Calculated properties

| Compound | Symmetry | Functional | Remark | Result | measured |
|---|---|---|---|---|---|
| Ba3 Ge1 Hf2 O9 | P-3m1 | r²SCANh | - | computed band gap 5.50 eV | - |
| Na4 Se4 Si1 | P-421c | HSE06 hybrid DFT | - | computed band gap 3.00 eV | - |
| Ir7 Si1 | Fm-3m | r2SCAN meta-GGA | - | net magnetic moment μ 0.00 Bohr magnetons per atom | - |
| Cd1 Cr1 F6 | R-3 | r²SCAN+U | - | average volume per atom 13.3 A^3/atom | volume 13.42 Å³/atom (diffraction) |
| C1 Re2 Si3 W3 | P63/mcm | r2SCAN meta-GGA | - | net magnetic moment μ 0.00 Bohr magnetons per atom | - |
| In1 Pd2 Te3 | R-3m | r2SCAN meta-GGA | - | D_calc 7.02 g/cm^3; energy relative to competing phases 56 meV per atom; cohesive energy (E_coh) 3.26 eV per atom; N(EF) 0.019 per eV per atom | - |
| shandite Co3In2S2 | - | DFT (PBE) | - | D_calc 6.99 g/cm^3; energy relative to competing phases -14 meV per atom; cohesive energy (E_coh) 4.01 eV per atom; N(EF) 0.83 per eV per atom | - |
| Ga1 Na1 O6 Si2 | P-4 | r2SCAN meta-GGA | - | net magnetic moment μ 0.00 Bohr magnetons per atom | - |
| Al5 Be4 Mo3 O16 | Pm | r2SCAN meta-GGA | the magnetic order is undecided | net magnetic moment μ 0.11 Bohr magnetons per atom | - |
| Hf2 P1 Se1 Si2 | P4/nmm | r2SCAN meta-GGA | - | D_calc 8.04 g/cm^3; energy relative to competing phases 64 meV per atom; cohesive energy (E_coh) 5.63 eV per atom; N(EF) 0.23 per eV per atom | - |
| Cu2 S3 Si1 | Cmc21 | HSEsol | - | enthalpy of formation -0.61 eV per atom | - |
| MgTi2Co4Be | P4/mmm | DFT (PBE) | - | D_calc 6.33 g/cm^3; energy relative to competing phases 46 meV per atom; cohesive energy (E_coh) 4.77 eV per atom; N(EF) 0.18 per eV per atom | - |
| silicon diiodide | P-1 | rev-vdW-DF2 | - | net magnetic moment μ 0.00 Bohr magnetons per atom | - |
| Fe3 Pd1 | P4/mbm | r2SCAN meta-GGA | - | highest magnetic moment on any atom 3.07 Bohr magnetons; magnetisation μ0M 2.04 T; Fermi-level spin polarization magnitude 56 %; energy advantage of parallel spin alignment over the best alternative arrangement 135 meV per magnetic atom | - |
| Co1 Fe1 Ge1 Os1 | F-43m | r2SCAN meta-GGA | - | net magnetic moment μ 1.25 Bohr magnetons per atom | - |
| Tl6TaVS8 | P-43m | HSE06 hybrid DFT | - | computed smallest direct band-gap energy Eg,dir 2.87 eV | - |